Calculated properties

monoclinic Ag2F5 (No. 12) / r2SCAN meta-GGA / mean atomic volume 16 Å3/atom; vs measured: Ag2F5 (P-1): volume = 13.96 Å³/atom (diffraction)
KHgBO3 (P21/m) / DFT (PBEsol) / mean atomic volume 16 Å3/atom
NH4I3 (R3m) / r2SCAN+D4 / mean atomic volume 21 Å3/atom
tetragonal Na4Sn3S8 (No. 81) / r2SCAN meta-GGA / mean atomic volume 28 Å3/atom
trigonal RbGeIO6 (No. 149) / HSE06 hybrid DFT / mean atomic volume 16 Å3/atom
tetragonal NaMn2FeO4 (No. 121) / r2SCAN+U / mean atomic volume 13 Å3/atom
hexagonal Nb2VGeB4 (No. 187) / r2SCAN meta-GGA / mean atomic volume 11 Å3/atom
cubic BaSrAgSb (No. 216) / r2SCAN+rVV10 / mean atomic volume 33 Å3/atom
KBeVO4 (I-4) / r2SCAN meta-GGA / mean atomic volume 15 Å3/atom
orthorhombic YAsS (No. 62) / r2SCAN meta-GGA / mean atomic volume 21 Å3/atom
monoclinic CuMn2Cl6 (No. 12) / r2SCAN+U+rVV10 / mean atomic volume 21 Å3/atom
tetragonal PbBiO2F (No. 129) / optB86b-vdW / mean atomic volume 18 Å3/atom
tetragonal KLaF4 (potassium lanthanum fluoride) (No. 123) / r2SCANh / mean atomic volume 17 Å3/atom
NaSn4(PO4)3 (R3c) / r2SCAN meta-GGA / mean atomic volume 16 Å3/atom; vs measured: volume = 16.06 Å³/atom (293 K, diffraction)
tetragonal YZrCu2Al (No. 136) / r2SCAN meta-GGA / mean atomic volume 18 Å3/atom
tetragonal CsClO4 (cesium perchlorate) (No. 137) / r2SCAN meta-GGA / mean atomic volume 20 Å3/atom; vs measured: CsClO4 (F-43m): volume = 21.01 Å³/atom (diffraction)
tetragonal Na2Li2Si3O8 (No. 82) / r2SCAN meta-GGA / mean atomic volume 12 Å3/atom
monoclinic YThPSe3 (No. 11) / r2SCAN+rVV10 / mean atomic volume 23 Å3/atom
orthorhombic Pb2OIF (No. 67) / r2SCAN+rVV10 / mean atomic volume 23 Å3/atom
SrAlSiN3 (Cc) / DFT (PBE) / mean atomic volume 12 Å3/atom
rhombohedral PbBO3 (No. 148) / r2SCAN meta-GGA / mean atomic volume 13 Å3/atom
orthorhombic TlAgSe (No. 62) / HSEsol / mean atomic volume 24 Å3/atom; vs measured: volume = 25.11 Å³/atom (diffraction)
rhombohedral Cs3Pb4O6 (No. 146) / r2SCAN meta-GGA / mean atomic volume 30 Å3/atom
monoclinic gallium(III) sulfide (No. 9) / r2SCAN meta-GGA / mean atomic volume 22 Å3/atom; vs measured: volume = 21.34 Å³/atom (294 K, diffraction)
Pt5C2O2Cl10 (P1) / r2SCAN+D4 / mean atomic volume 23 Å3/atom
monoclinic V2Si2O7 (No. 12) / r2SCAN meta-GGA / mean atomic volume 11 Å3/atom
VCoP2 (P-3m1) / r2SCAN meta-GGA / mean atomic volume 13 Å3/atom
monoclinic RbAuI4 (No. 14) / HSE06 hybrid DFT / mean atomic volume 45 Å3/atom
orthorhombic LaPtIn (No. 62) / r2SCAN meta-GGA / mean atomic volume 24 Å3/atom
monoclinic Li3In3Sn2Si (No. 9) / r2SCAN meta-GGA / mean atomic volume 23 Å3/atom
tetragonal CsLi2BP2 (No. 139) / r2SCAN meta-GGA / mean atomic volume 22 Å3/atom
orthorhombic K2AgAuO4 (No. 71) / r2SCAN meta-GGA / mean atomic volume 19 Å3/atom